First-principles data

[DFT-r2SCAN] RbMnI3 in I4/mcm: volume = 38.1 Å³ per atom
[r2SCAN+rVV10] Ba2PtTiSe6 in No. 164: volume = 26.0 Å³ per atom
[DFT-r2SCAN] LiGe4P3 in No. 38: volume = 20.9 Å³ per atom
[r2SCAN+U] Li3Cr2O5 in No. 1: volume = 8.6 Å³ per atom
[DFT-r2SCAN] Mn3WO6 in No. 146: volume = 11.3 Å³ per atom [experiment: Mn3WO6 (R-3): volume 11.96 Å³/atom (diffraction)]
[r2SCAN+D4] TiTeSe in No. 11: volume = 25.6 Å³ per atom
[DFT-r2SCAN] BaAgSb in No. 194: volume = 31.8 Å³ per atom [experiment: volume 30.99 Å³/atom (diffraction)]
[DFT-r2SCAN] FePd5H in No. 143: volume = 13.1 Å³ per atom